crystal & symmetry & case & theory & remark & volume [Å³ per atom] & lab value \\
\hline
C6H10Se6 & C2 & at 6 GPa & rVV10 & - & 12 & - \\
MgSn2ZnTe4 & No. 10 & - & BEEF-vdW & - & 30 & - \\
NaCl & No. 160 & - & PBEsol & - & 29 & NaCl (Fm-3m): volume = 22.43 Å³/atom (diffraction) \\
Au2HgSiS2Se2 & No. 42 & - & r2SCAN0 & - & 23 & - \\
LaZn3Al & No. 107 & under 4 GPa & PBEsol & - & 18 & - \\
ordered In1.5Al0.5O3 & No. 146 & under 9 GPa & PBEsol & - & 11 & - \\
Rh5Al3 & No. 65 & +1% equibiaxial strain in (001) & PBEsol & - & 14 & - \\
CuAu5 & No. 12 & - & r²SCAN & - & 17 & - \\
TiNb2Mo & No. 71 & - & MACE-MPA-0 (machine-learned potential) & - & 17 & - \\
Cr4NiGaC2 & No. 187 & uniaxially strained by +0.75% along [11-20] & PBEsol & - & 10 & - \\
Ta2MoWS8 & No. 25 & - & r2SCAN+D3(BJ) & - & 19 & - \\
ScO2 & No. 12 & - & LDA & - & 10 & - \\
TeS2 & No. 92 & - & r²SCAN & - & 28 & - \\
MgSc2Rh & No. 123 & - & vdW-DF3-opt2 & - & 20 & - \\
Li2AgAsI6 & No. 148 & under 6 GPa & HSE06 & - & 27 & - \\
Bi3S3O2 & No. 139 & under 4 GPa & r2SCAN+D3(BJ) & - & 20 & Bi3S3O2 (I4/mmm) at ambient pressure: volume = 20.31 Å³/atom (diffraction) \\
SnSiAs2 & I-42d & - & mBEEF & - & 24 & - \\
NbMoCo10 & No. 148 & - & SevenNet-l3i5 (machine-learned potential) & - & 12 & - \\
Mg2ScAs2 & No. 164 & -2% equibiaxial strain in (10-10) & HSE06+D3(BJ) & - & 19 & - \\
Ta2O5 & C2/m & +1.6% uniaxial strain along [001] & PET-OMat-S (machine-learned potential) & - & 19 & unstrained Ta2O5 (Pmmm): volume = 12.73 Å³/atom (diffraction) \\
Na2MnSnSe4 & No. 82 & - & PET-OMat-S+D3(BJ) (machine-learned potential) & doubtful: it relaxed to a cell whose proportions differ from the given one's by over 8% & 27 & - \\
W2MoCo3 & Pmm2 & - & PET-OMat-S (machine-learned potential) & - & 13 & - \\
TeSe & P63/mmc & - & r2SCAN-L & - & 27 & - \\
GeBi2S2Te2 & No. 25 & under 0.5 GPa & PBEsol & - & 29 & - \\
C11b Cr2Al & No. 139 & under 4 GPa & HSE06 & - & 12 & - \\
Pt4In3Tl & Fmmm & - & r²SCAN & - & 18 & - \\
C9H7N5 & No. 2 & under 3 GPa & PET-OMAD-S+D3(BJ) (machine-learned potential) & - & 8 & C9H7N5 (P-1) at ambient pressure: volume = 10.68 Å³/atom (293 K, diffraction) \\
trirutile ZnTa2O6 & - & +1.5% equibiaxial strain in (100) & MACE-MPA-0 (machine-learned potential) & - & 12 & unstrained ZnTa2O6 (Pbcn): volume = 11.32 Å³/atom (diffraction) \\
Sr3V2O8 & No. 166 & uniaxially strained by -0.75% along [1-100] & PBEsol & - & 14 & unstrained Sr3V2O8 (R-3m): volume = 14.10 Å³/atom (diffraction) \\
ZrAl2N & No. 65 & - & r²SCAN & - & 14 & - \\
CrAl & No. 227 & -1.5% equibiaxial strain in (110) & LDA & - & 12 & - \\
NbRu2Al & P4/mmm & -0.5% biaxial strain in the (100) plane & PBEsol & - & 14 & unstrained NbRu2Al (Fm-3m): volume = 14.43 Å³/atom (diffraction) \\